Simulation summary

ScCrO2(OH)2 (Fdd2, orthorhombic); HSE06; calculated least direct gap 4.70 eV
Ca2TaN3 (C2/m, monoclinic); PBE; formation energy -1.2 eV/atom
europium(II) metasilicate (P212121, orthorhombic); r2SCAN; net magnetic moment 1.4 μB/atom
BP3N6 (Cc, monoclinic), without spin polarization; PBE; formation energy -0.3 eV/atom
CaOs2P2 (I4/mmm), no spin; r2SCAN+rVV10; density 10.02 g/cm³; cohesive energy 6.03 eV/atom; states at Fermi level 0.26 per eV per atom
Ta3Sn (Pm-3n, cubic); PBE; bulk modulus 180 GPa
K2CdZnP2 (Ibam, orthorhombic); r2SCAN+rVV10 (remark: the crystal is unstable); energy given off on taking up O2 8.41 eV per molecule
CaMn2Ge2 (I4/mmm); PBE; net magnetic moment 0.0 μB/atom
Ce3InH (Pm-3m, cubic); PBE; density 7.53 g/cm³; energy above competing phases 16 meV/atom; cohesive energy 3.83 eV/atom; states at Fermi level 2.49 per eV per atom
UW3N6 (P63/mcm, hexagonal); r2SCAN; net magnetic moment 0.0 μB/atom
CdPdCl4 (P-421m, tetragonal); r2SCAN with spin-orbit coupling; band gap with spin-orbit coupling in r2SCAN 0.70 eV
CrVBr4 (C2/c); r2SCAN+U; net magnetic moment 0.0 μB/atom
Mn3AsS2 (Cmcm); r2SCAN; density 4.87 g/cm³; energy above competing phases 114 meV/atom; cohesive energy 3.86 eV/atom; states at Fermi level 0.33 per eV per atom
NiAs-type manganese selenide; r2SCAN linear response, Monte Carlo; Néel temperature by linear response 480 K; vs experimental value: MnSe (Fm-3m): Néel temperature = 160 K (lower of two listed transition temperatures)
LiOH·H2O (P2, monoclinic), compare: structure; PBEsol against the same structure; energy in PBEsol above the lower structure in its try's report 110 meV per atom
CrB-type YSi (Cmcm), compare: elements; PBEsol; volume in PBEsol 21.07 Å³ per atom; formation energy in PBEsol -0.930 eV per atom; vs experimental value: formation enthalpy = -135 kJ/mol, or -0.698 eV/atom (298 K)
Ba2ScMoO6 (Fm-3m, cubic); PBE; energy above competing phases -41 meV/atom
tin telluride (Pnma, orthorhombic); rev-vdW-DF2; volume 32 Å³/atom; vs experimental value: SnTe (Fm-3m): volume = 31.11 Å³/atom (diffraction)
BaCrS2 (Cmcm); PBE; largest atomic moment 2.86 μB; magnetisation 0.00 T; lead of parallel spins over the best other order -348 meV per magnetic atom
PbEuSe2 (P4/mmm, tetragonal); r2SCAN; volume 29 Å³/atom
Sr2CuAlO4 (P4/mmm); r2SCAN+rVV10; density 5.08 g/cm³; cohesive energy 5.61 eV/atom
CsRh4Zn2Ge2 (P4/mmm, tetragonal); r2SCAN; density 7.62 g/cm³; energy above competing phases 144 meV/atom; cohesive energy 4.06 eV/atom; states at Fermi level 0.27 per eV per atom
monoclinic barium orthotitanate; r2SCAN; density 5.16 g/cm³; energy above competing phases -21 meV/atom; cohesive energy 6.16 eV/atom; vs experimental value: density = 5.3 g/cm³ (pycnometric)
Cs2KOsO6 (Pmn21, orthorhombic); r2SCAN (remark: the magnetic order is undecided); net magnetic moment 0.1 μB/atom
Cu3Al (I4/mmm, tetragonal); r2SCAN; net magnetic moment 0.0 μB/atom
orthorhombic silicon diphosphide (Pnma, orthorhombic); r2SCAN; volume 21 Å³/atom; vs experimental value: SiP2 (Pa-3): volume = 15.36 Å³/atom (diffraction)
Mn2RuPt9 (P-3m1, trigonal); r2SCAN; formation energy -0.3 eV/atom
Cr3O4(OH)2 (C2/m); r2SCAN+U; lead of parallel spins over the best other order 5.6 meV per magnetic atom
Na2CdSe2 (Pnma, orthorhombic); r2SCAN+rVV10; density 4.35 g/cm³; energy above competing phases 2 meV/atom; cohesive energy 2.87 eV/atom
PtI3Cl (Pc, monoclinic); r2SCAN+rVV10; net magnetic moment 0.0 μB/atom
TaCo8 (I4/mmm, tetragonal), without spin polarization; r2SCAN; calculated band gap 0.0 eV
LiIn3P2Te2 (P-4m2, tetragonal); HSEsol; calculated band gap 1.5 eV